- Al (Fm-3m), (001) surface, 6.0 Å film: MS2 work function 4.47 eV; vs expt.: work function 4.41 eV (fcc, (001) face)
- α-HGaO$_2$: GGA-PBE (remark: doubtful: it includes the strain energy of another functional's geometry) formation energy -1.52 eV/atom; vs expt.: formation enthalpy -705.1 kJ/mol (powder, from solubility measurements and heat-capacity entropy)
- defect chalcopyrite ZnGa$_2$S$_4$, Si on the Ga site ($\mathrm{Si_{Ga}}$) (site 1 of 2), substitution level 1/10: r²SCAN substitution energy 2.49 eV
- rhombohedral CoAuSi$_4$ (11$\bar{2}$0) (R$\bar{3}$m), 3.9 Å thick film: LDA work function 4.96 eV
- hcp Zn (P6$_3$/mmc), substitutional Cd atom ($\mathrm{Cd_{Zn}}$), substitution level 1/36: GGA-PBEsol density of states within about 0.4 eV of the Fermi level 0.213 states/eV per atom
- C40 NbSi$_2$ (0001), 8.8 Å thick film: GGA-PBE calculated band gap 0.00 eV; vs expt.: bulk NbSi2 (P6222): band gap 0 eV (a metal, no gap)
- AlPO4 (P21), (001) surface, 4.5 Å film: GGA-PBEsol ionization energy 8.29 eV
- Ba2SrZr2SnO9 (P3m1): GGA-PBE energy of mixing from Ba2SrZr3O9 and Ba2SrSn3O9 in the P-3m1 structure -19.59 meV/atom
- hexagonal TiAs (P6$_3$/mmc), neutral vacancy on the As sublattice ($\mathrm{V_{As}}$) (site 1 of 2), As-rich environment, 32 atoms per supercell: GGA-PBEsol formation energy 3.61 eV
- trigonal Cd$_2$ZnTe$_3$ (11$\bar{2}$0) (P3m1), 6.7 Å thick film: GGA-PBEsol electron affinity 3.68 eV
- beta-Y$_2$Si$_2$O$_7$ (C2/m), Ga on the Si site ($\mathrm{Ga_{Si}}$), 16.7% Ga-doped: GGA-PBE net spin moment of the cell 1 μB, largest spin moment on one atom 0.296 μB
- CuPt-ordered In$_{0.5}$Ga$_{0.5}$Sb (11$\bar{2}$0), 8.9 Å thick film: r²SCAN+D4 calculated band gap 0.88 eV; vs expt.: bulk In0.5Ga0.5Sb (alloy, F-43m): band gap 0.43 eV
- monoclinic ThTe$_2$I$_2$ (C2/m), ultrathin sheet, 2L: HSE06 electron affinity 4.05 eV
- trigonal ordered ZrS$_{1.5}$Se$_{0.5}$ (P3m1), neutral vacancy on the S sublattice ($\mathrm{V_{S}}$) (site 2 of 3), 24-atom cell, chemical potentials of the pure elements: LDA (remark: doubtful: it includes the strain energy of another functional's geometry) formation energy 4.04 eV
- 3R-WS$_2$ (R3m), ultrathin sheet, 2L: GGA-PBEsol (remark: doubtful) mean electron effective mass 0.66 m_e
- Fe2O3 (R-3c), (0001) surface, 8.9 Å film: GGA-PBE work function 3.85 eV; vs expt.: work function 5.4 eV (α, single crystal, (0001) face, polished and annealed)